{"compound": "NaCl-type RbI", "method": "RPBE", "lattice parameter along the a axis [Å]": 7.752, "experiment": "a = 7.326 Å (fcc)"}
{"compound": "rhombohedral Ba3Cr2O8", "space_group": "#166", "method": "DFT-HSE06", "lattice parameter along the a axis [Å]": 5.762, "cell parameter along the c axis [Å]": 21.308, "experiment": "a = 5.742, c = 21.387 Å (rhombohedral R-3m, hexagonal axes, 300 K, hexagonal setting, powder neutron diffraction)"}
{"compound": "Ru2Si3", "space_group": "Pbcn", "method": "AM05", "lattice parameter along the a axis [Å]": 10.988, "cell parameter along the b axis [Å]": 8.928, "cell parameter along the c axis [Å]": 5.504, "experiment": "a = 10.991, b = 8.905, c = 5.495 Å (diffraction, on the paper's own axes)"}
{"compound": "galena (PbS)", "method": "DFT-HSE06", "lattice parameter along the a axis [Å]": 5.969, "experiment": "a = 5.936 Å (cubic, 299 K)"}
{"compound": "AlB2-type MgB2", "method": "optB88-vdW", "lattice parameter along the a axis [Å]": 3.074, "cell parameter along the c axis [Å]": 3.512, "experiment": "a = 3.086, c = 3.521 Å (hexagonal)"}
{"compound": "monoclinic Sr2CaWO6", "space_group": "#14", "method": "DFT-PBE", "lattice parameter along the a axis [Å]": 5.795, "β [°]": 125.19, "experiment": "a = 5.77, b = 5.854 Å (powder X-ray diffraction, on the paper's own axes)"}
{"compound": "spinel ZnCr2S4", "space_group": "Fd-3m", "method": "OFR2", "lattice parameter along the a axis [Å]": 9.912, "experiment": "a = 9.983 Å (cubic spinel, powder, 300 K, X-ray diffraction)"}
{"compound": "rhombohedral TlBiS2", "space_group": "#166", "method": "DFT-PBEsol", "lattice parameter along the a axis [Å]": 4.083, "cell parameter along the c axis [Å]": 21.784, "experiment": "a = 4.15 Å (rhombohedral, hexagonal axes)"}
{"compound": "rock-salt LaTe", "space_group": "Fm-3m", "method": "vdW-DF3-opt2", "lattice parameter along the a axis [Å]": 6.434, "experiment": "a = 6.409 Å (NaCl type)"}
{"compound": "rhombohedral SnP2S6", "space_group": "#146", "method": "DFT-HSE06", "lattice parameter along the a axis [Å]": 6.070, "cell parameter along the c axis [Å]": 22.194, "experiment": "a = 5.999, c = 19.424 Å (layered rhombohedral R3, hexagonal setting)"}
{"compound": "defect chalcopyrite ZnGa2S4", "space_group": "#82", "method": "r2SCAN-L", "lattice parameter along the a axis [Å]": 5.313, "cell parameter along the c axis [Å]": 10.402, "experiment": "a = 5.274, c = 10.44 Å (defect chalcopyrite, 298 K, structure uncertain)"}
{"compound": "monoclinic RbBiGeS4", "space_group": "#14", "method": "rev-vdW-DF2", "lattice parameter along the a axis [Å]": 6.601, "cell parameter along the b axis [Å]": 6.791, "cell parameter along the c axis [Å]": 17.820, "β [°]": 108.26}
{"compound": "CsLaP4O12", "space_group": "P21", "method": "HSEsol", "lattice parameter along the a axis [Å]": 7.217, "cell parameter along the b axis [Å]": 9.276, "cell parameter along the c axis [Å]": 8.835, "β [°]": 99.17}
{"compound": "triclinic AgPd(IO3)3", "space_group": "#2", "method": "optB86b-vdW", "lattice parameter along the a axis [Å]": 7.145, "cell parameter along the b axis [Å]": 8.097, "cell parameter along the c axis [Å]": 8.504, "α [°]": 63.59, "β [°]": 76.03, "unit cell angle ∠(a, b) [°]": 82.53}
{"compound": "B20 ReSi", "method": "DFT-r2SCAN", "lattice parameter along the a axis [Å]": 4.767, "experiment": "a = 4.775 Å (powder)"}
{"compound": "cubic Cs", "space_group": "#229", "method": "revPBE+D3", "lattice parameter along the a axis [Å]": 6.178, "experiment": "a = 6.14 Å (bcc, 298 K)"}
{"compound": "tetragonal spinel LiZnNbO4", "method": "revPBE", "lattice parameter along the a axis [Å]": 6.187, "cell parameter along the c axis [Å]": 8.544, "experiment": "a = 6.082, c = 8.382 Å (293 K, diffraction)"}
{"compound": "Li2B4O7", "space_group": "I41cd", "method": "SCAN", "lattice parameter along the a axis [Å]": 9.425, "cell parameter along the c axis [Å]": 10.401, "experiment": "a = 9.47 Å"}
{"compound": "lacunar spinel GaNb4S8", "method": "r2SCANh", "lattice parameter along the a axis [Å]": 10.008, "experiment": "a = 9.987 Å (50 K, diffraction)"}
{"compound": "antifluorite Mg2Ge", "method": "HSE06+D3", "lattice parameter along the a axis [Å]": 6.267, "experiment": "a = 6.38 Å (300 K)"}
{"compound": "rock-salt YS", "space_group": "#225", "method": "HSE06+D3", "lattice parameter along the a axis [Å]": 5.425, "experiment": "a = 5.466 Å"}
{"compound": "YMnO3", "space_group": "P63cm", "method": "r2SCAN+U", "lattice parameter along the a axis [Å]": 6.138, "cell parameter along the c axis [Å]": 11.446, "experiment": "a = 6.139, c = 11.407 Å (293 K, diffraction)"}
{"compound": "Ba2YCu4O8 (Y124)", "method": "BEEF-vdW", "lattice parameter along the a axis [Å]": 3.927, "cell parameter along the b axis [Å]": 27.749, "cell parameter along the c axis [Å]": 3.891, "experiment": "a = 3.869 Å (powder XRD, on the paper's own axes)"}
{"compound": "L12-ordered Mn3Ir", "method": "optB86b-vdW", "lattice parameter along the a axis [Å]": 3.654, "experiment": "a = 3.778 Å (L12 ordered cubic)"}